| compound | space group | functional | result | measured |
|---|---|---|---|---|
| Cl6Se2Tl | C2/c | r²SCAN+rVV10 | magnetisation 0.043 T; spin polarisation at Fermi level -96 % | - |
| MnRbS3Zr | Cmcm | r²SCAN | magnetisation 0.33 T; spin polarisation at Fermi level -100 % | - |
| Ce3InS8Tl3 | R-3m | r²SCAN+rVV10 | magnetisation 0.018 T; spin polarisation at Fermi level 32 % | - |
| Cu2Pd9Te | P4/mmm | r²SCAN | magnetisation 0.044 T; spin polarisation at Fermi level -5 % | - |
| Cs2S8U3 | C2/m | r²SCAN+rVV10 | magnetisation 0.053 T | - |
| Mn2NbO12V3 | C2/m | r²SCAN+U | magnetisation 0.56 T | - |
| Hf2ZrFe2Pd2As4 | Pm | r²SCAN | magnetisation 0.25 T; spin polarisation at Fermi level -47 % | - |
| CrCuK2S4 | Fddd | r²SCAN+rVV10 | magnetisation 0.062 T; spin polarisation at Fermi level 100 % | - |
| Ca5P3 | P63/mcm | r²SCAN | magnetisation 0.057 T; spin polarisation at Fermi level 7 % | - |
| CoCu2F9Rb3 | Cm | r²SCAN+U | magnetisation 0.056 T | - |
| CsF6KU | P312 | r²SCAN+U | magnetisation 0.10 T | - |
| Ba8GeSn2 | C2/m | r²SCAN | magnetisation 0.089 T; spin polarisation at Fermi level 59 % | - |
| Eu3O6V | Cmc21 | r²SCAN | magnetisation 1.53 T; spin polarisation at Fermi level 100 % | - |
| BaGa2UCl8 | Pmmm | r²SCAN+rVV10 | magnetisation 0.069 T | - |
| Ba2NiOsO6 | P-3m1 | r²SCAN+U | magnetisation 0.008 T; spin polarisation at Fermi level 21 % | saturation moment per atom 0.071 μB (powder, 5 K, SQUID isothermal magnetization) |
| GeNaS3V | P21/m | r²SCAN+rVV10 | magnetisation 0.19 T | - |
| Co3GeSn5 | C2/m | r²SCAN | magnetisation 0.12 T; spin polarisation at Fermi level 20 % | - |
| MgNiPt2 | P4/mmm | r²SCAN | magnetisation 0.25 T; spin polarisation at Fermi level -46 % | - |
| CH4O7P2Pu | P-1 | r²SCAN+rVV10 | magnetisation 0.29 T | - |
| CrMn2Nb3 | P4/mmm | r²SCAN | magnetisation 0.10 T; spin polarisation at Fermi level -27 % | - |
| Fr2VOF4·H2O | C2/c | r²SCAN+U | magnetisation 0.064 T | - |
| CsNiPuS3 | Cmcm | r²SCAN+rVV10 | magnetisation 0.23 T | - |
| Pt9RhY2 | P4/mmm | r²SCAN | magnetisation 0.14 T; spin polarisation at Fermi level -8 % | - |
| Ti4Ir2Pd3 | C2/m | r²SCAN | magnetisation 0.12 T; spin polarisation at Fermi level 27 % | - |
| BaCuCr2O8 | P-1 | r²SCAN+U | magnetisation 0.073 T | - |
| EuGe2LaO7 | C2 | r²SCAN | magnetisation 0.42 T | - |
| MnTe4V | P2/m | r²SCAN+rVV10 | magnetisation 0.33 T; spin polarisation at Fermi level 42 % | - |
| CrRhV3 | C2/m | r²SCAN | magnetisation 0.11 T; spin polarisation at Fermi level -2 % | - |
| NaCa2EuF8 | I4/mmm | r²SCAN | magnetisation 0.43 T | - |
| CoFe6 | C2/m | r²SCAN | magnetisation 2.54 T; spin polarisation at Fermi level -54 % | - |
| CoMo4Nb5 | P4/mmm | r²SCAN | magnetisation 0.11 T; spin polarisation at Fermi level 17 % | - |
| Ca7Sr2 | P-62m | r²SCAN | magnetisation 0.023 T; spin polarisation at Fermi level -20 % | - |